Computed values

Compound  Symmetry  Case  Method  Remark  Result  measured
Cu2BeSiS4  No. 82  -  r2SCAN+rVV10  -  atomic volume 16.4 Å^3/atom  -
Tb4Co2C3 (terbium cobalt carbide)  No. 10  (10-1) facet  r²SCAN  -  specific surface energy 1.44 J/m2  -
intermetallic NdNi2Al3  No. 191  -  r²SCAN  -  mass density 5.81 g/cm^3; energy above the convex hull of competing phases 28 meV per atom; density of states at the Fermi level 0.56 per eV per atom  -
chalcopyrite cadmium tin diphosphide  No. 122  -  NEVPT2  -  Co²⁺ ⁴T_1(F) absorption band energy 0.962 eV; energy of the ⁴T_1(⁴P) absorption band of Co²⁺ 2.40 eV  -
Mn2Pd4AlSn  P4/mmm  -  r²SCAN  -  incompressibility 146 GPa  -
FeB-type hafnium monosilicide  -  dilute limit of Ga doping  r²SCAN  -  solution enthalpy ΔH_sol of gallium -0.59 eV; dissolution energy of gallium at saturation -0.06 eV; volume change per Ga solute atom 2.9 Å3  -
GdCl2 (gadolinium(II) chloride)  No. 194  -  r2SCAN+rVV10  -  incompressibility 27 GPa  -
InB3O6  No. 186  (21-30) facet  r²SCAN  -  ionization potential (IP) 7.50 eV  -
Ba2P2S6 (barium hexathiodiphosphate(IV))  No. 14  -  HSE06  -  theoretical minimum direct band gap 4.28 eV; theoretical fundamental gap including spin–orbit effects 4.28 eV  band gap 4.3 eV (powder, 295 K, UV-vis diffuse reflectance)
rhombohedral lanthanum tungsten nitride  -  start: r²SCAN  GW (G0W0@r2SCAN)  -  theoretical E_gap 1.95 eV  band gap 1.2 eV (powder)
InOF (indium oxide fluoride)  No. 70  -  r²SCAN  -  incompressibility 159 GPa  -
Pb4Bi2Te7 (lead bismuth telluride)  No. 166  -  HSE06  -  theoretical E_gap 0.98 eV  -
HfNbB4 (hafnium niobium boride)  No. 71  -  r2SCAN+rVV10  -  elastic shear modulus 234 GPa; Young's modulus E 548 GPa  Nb0.5Hf0.5B2 (alloy, P6/mmm): Young's modulus 586 GPa (97.4% dense, micro-indentation at 3 N)
intermetallic Hf3Ti2Al3  No. 193  -  r²SCAN  -  formation energy per atom -0.39 eV atom⁻¹  -
Na24Er7BiBr48 (sodium erbium bismuth bromide)  No. 2  -  r2SCAN+rVV10  -  mass density 4.21 g/cm^3; energy above the convex hull of competing phases 9 meV per atom  -
VOCl (vanadium(III) oxide chloride)  No. 59  -  r2SCAN+rVV10  -  max. atomic moment 1.48 μB; saturation magnetisation μ_0M_s 0.00 T; energy advantage of parallel spin alignment over the best alternative arrangement -19 meV per magnetic atom  ordered moment 1.3 μB (for V, roughly, at 2 K, by neutron diffraction, on a powder)
intermetallic Cr3Ni12Zn  No. 123  -  r²SCAN  -  max. atomic moment 2.54 μB; saturation magnetisation μ_0M_s 0.11 T; absolute DOS spin polarization at E_F 45 %; energy advantage of parallel spin alignment over the best alternative arrangement -43 meV per magnetic atom  -
LaNbN2 (lanthanum niobium nitride)  No. 129  -  r²SCAN  -  atomic volume 15.6 Å^3/atom  -
YTi2O5 (yttrium titanium oxide)  No. 31  -  r2SCAN+U  -  mass density 4.30 g/cm^3; energy above the convex hull of competing phases 71 meV per atom  -
C36 NbZn2  P63/mmc  -  r²SCAN  -  atomic volume 14.7 Å^3/atom  volume 15.02 Å³/atom (diffraction)
Ca2Pt4As2P  No. 119  -  r²SCAN  the magnetic order is undecided  total magnetic moment per atom 0.00 Bohr magnetons per atom  -
intermetallic CrNiRh2  No. 123  spin-paired calculation  r²SCAN  -  mass density 10.63 g/cm^3; cohesive energy E_c 4.68 eV atom⁻¹; density of states at the Fermi level 1.754 per eV per atom  -
Y4GeS3  No. 166  (01-18) facet  r2SCAN+rVV10  -  work function 2.90 eV  -
Ti5Si4  P41212  -  PBEsol  -  mass density 4.38 g/cm^3; energy above the convex hull of competing phases -20 meV per atom; density of states at the Fermi level 0.63 per eV per atom  density 4.25 g/cm³ (tetragonal)